## ringwoodite (Mg2SiO4), (001) in-plane biaxial strain of -1%
GGA-PBEsol results
volume: 9.4 Å³/atom
lab value: unstrained Mg2SiO4 (Fd-3m): volume 9.36 Å³/atom (diffraction)

## hexagonal La2O3 [P-3m1], (0001) in-plane biaxial strain of -1%
PET-MAD-S 1.6+D3(BJ) (machine-learned potential) results
volume: 16.0 Å³/atom
lab value: unstrained La2O3 (Ia-3): volume 18.62 Å³/atom (diffraction)

## BaLaTi2O6 [Fm-3m], under +1.12% shear between [001] and [110]
GGA-PBE results
density of states within about 0.2 eV of the Fermi level: 0.246 states/eV per atom

## Ti4CN3 [C2/m]
MACE-MPA-0 (machine-learned potential) results
lowest optical phonon at the zone centre (negative if imaginary): 175.7 cm⁻¹

## ZnGeO2 [Cm]
HSE06@PBE results
calculated band gap: 2.93 eV

## Hf4Zr3Sn [Pmm2], under uniaxial strain of -1% in the [010] direction
GGA-PBEsol results
calculated band gap: 0.00 eV

## rhombohedral LaAlO3, (0001) in-plane biaxial strain of -2%
GGA-PBEsol results
volume: 10.5 Å³/atom
lab value: unstrained LaAlO3 (R-3c): volume 10.85 Å³/atom (diffraction)

## ZrSiS [P4/nmm], (110) in-plane biaxial strain of +1.6%
PET-MAD-S 1.6 (machine-learned potential) results
lowest optical phonon at the zone centre (negative if imaginary): 127.7 cm⁻¹

## β-PbF2, external pressure of 2.5 GPa
GGA-PBEsol results
static dielectric constant: 21.4
lab value: PbF2 (fluorite, Fm-3m) at ambient pressure: static permittivity 29 (single crystal, 298 K)

## SrSnNb2O6 [P4/mmm]
GGA-PBEsol results
calculated band gap: 0.00 eV

## YSc2InN4 [Pmm2], +2.4% biaxial strain in the (001) plane
SevenNet-0 (machine-learned potential) results
volume: 13.1 Å³/atom

## Al3B3N4As2 [Cm]
LDA results
volume: 13.6 Å³/atom

## Sn5SbAs6 [Cm], +1% biaxial (100) strain at constant perpendicular cell length
GGA-PBE results
mean distance to the nearest neighbour: 2.713 Å
shortest distance from Sb to its first shell of neighbours: 2.692 Å
longest distance from Sb to its first shell of neighbours: 2.796 Å

## SnMo3S8 [P-6m2]
GGA-PBE results
remark: doubtful: it includes the strain energy of another functional's geometry
formation energy: -0.61 eV/atom

## NbSiC2 [R3m]
GGA-PBEsol results
density: 4.958 g/cm³
mean distance to the nearest neighbour: 1.954 Å
lattice constant a: 3.185 Å
lattice constant c: 16.59 Å
mean distance from the Nb site to its 4 nearest neighbours: 2.073 Å

## HgPSe2 [R-3m]
PET-OMat-S (machine-learned potential) results
shear modulus (Hill average): 13.63 GPa
Young's modulus (Hill average): 37.92 GPa
elastic constant C11: 96.18 GPa
elastic constant C12: 38.94 GPa
elastic constant C13: 43.96 GPa
elastic constant C33: 78.38 GPa

## 2H-WS2 [P63/mmc], -2.25% uniaxial strain along [11-20]
rVV10 results
remark: doubtful
mean electron effective mass: 0.54 m_e

## TiNbFe4 [P3m1]
GGA-PBE results
largest spin moment on one atom: 1.680 μB

## ScAl3B2N6 [Cm]
PET-MAD-S 1.6 (machine-learned potential) results
remark: without LO-TO splitting
highest zone-center phonon frequency: 1287 cm-1

## FeNi3Si4 [R3]
GGA-PBEsol results
density of states within about 0.2 eV of the Fermi level: 0.381 states/eV per atom

## Bi5SbS9, two-dimensional (2D) nanosheet
HSE03 results
calculated smallest direct gap: 1.514 eV

## CuCdS2 [C2/m]
WC results
formation energy: -0.31 eV/atom

## WRu2Al [Fm-3m], constrained to the WFe2Al lattice
GGA-PBE results
mean distance to the nearest neighbour: 2.534 Å
mean distance from the Ru site to its 8 nearest neighbours: 2.534 Å

## 24R-SiC [R3m], +3% biaxial strain in the (0001) plane
MEAM (force field) results
volume: 10.9 Å³/atom
lab value: unstrained SiC (24-layer polytype, R3m): volume 10.37 Å³/atom (diffraction)